We ran optB86b-vdW on rhombohedral chromium(III) selenide (biaxial ε∥ = -1%, (0001) plane) and found that its N(E) within ~0.2 eV of EF is 0.219 states/eV per atom, its spin polarization P close to the Fermi level is 79.18 % and its largest single-site spin moment (m_max) is 2.974 μB. Experiment gives unstrained Cr2Se3 (R-3) an ordered moment of 2.6 μB (for Cr, 6.5 K, quoted from the magnetic structure study of Adachi et al.). When C4Zr5 (space group R-3m, rhombohedral) is calculated with r2SCAN meta-GGA, the N(E) within ~0.2 eV of EF is 0.400 states/eV per atom. We ran r2SCAN meta-GGA on Ta2W5 (space group C2/m, monoclinic) (biaxial ε∥ = +1%, (001) plane) and found that its N(E) within ~0.2 eV of EF is 0.388 states/eV per atom, its strain energy is 4.730 meV/atom and its mean in-plane stress σ∥ (positive = tensile) is 4.702 GPa. When Cu2GeHf2Sb2Si (space group P-4m2, tetragonal) is calculated with r2SCAN-L, the N(E) within ~0.2 eV of EF is 0.199 states/eV per atom. When CrRh3 (space group Pmmn, orthorhombic) is calculated with TM, the N(E) within ~0.2 eV of EF is 1.070 states/eV per atom. We ran rev-vdW-DF2 on HfPt2SSe5 (space group P3m1, trigonal) and found that its N(E) within ~0.2 eV of EF is 0.094 states/eV per atom. When MoS3SeTi (space group R3m, rhombohedral) is calculated with rVV10, the N(E) within ~0.2 eV of EF is 0.428 states/eV per atom, the isotropic shear modulus μ (Hill approximation) is 26.85 GPa, the Young's modulus (Voigt–Reuss–Hill average) is 68.52 GPa, the elastic tensor component C11 is 163.8 GPa, the elastic tensor component C12 is 53.13 GPa and the elastic tensor component C13 is 15.50 GPa. When Ta2W3 (space group R-3m, rhombohedral) (uniaxially strained by -4.5% along [0001]) is calculated with HSE06 hybrid DFT, the N(E) within ~0.2 eV of EF is 0.449 states/eV per atom. We ran HSE12 on GaNi5P (space group P4/mmm, tetragonal) (biaxial ε∥ = -1.6%, (100) plane) and found that its N(E) within ~0.2 eV of EF is 0.085 states/eV per atom, its strain energy is 5.986 meV/atom and its mean in-plane stress σ∥ (positive = tensile) is -5.397 GPa. When NiPdPt5Si2 (space group I-4m2, tetragonal) is calculated with BEEF-vdW, the N(E) within ~0.2 eV of EF is 0.697 states/eV per atom. When V5W2 (space group R-3m, rhombohedral) is calculated with WC, the N(E) within ~0.2 eV of EF is 1.272 states/eV per atom. When C2CrN3Ti4 (space group I4mm, tetragonal) is calculated with HSEsol (remark: not the ground state), the N(E) within ~0.2 eV of EF is 0.245 states/eV per atom, the spin polarization P close to the Fermi level is 11.48 % and the largest single-site spin moment (m_max) is 2.352 μB.